Simulation summary

crystal; space group; system; lab value; method; computed lowest direct bandgap [eV]
monoclinic AlCa3Ga2NbO14Si2; C2, monoclinic; -0.5% uniaxial deformation along [100]; -; TASK; 4.930
monoclinic F4Se; P21, monoclinic; under 1 GPa; -; DFT-LDA; 4.264
tetragonal indium aluminum phosphide (InAlP2); P-4m2, tetragonal; (001) biaxial strain, ε = +2%; Al0.5In0.5P (alloy, F-43m): smallest direct gap = 2.69 eV (film, 5 K); WC; 1.529
tetragonal At2CsFr; P4/mmm, tetragonal; (001) biaxial strain, ε = -1.6%; -; GGA-PBEsol; 2.743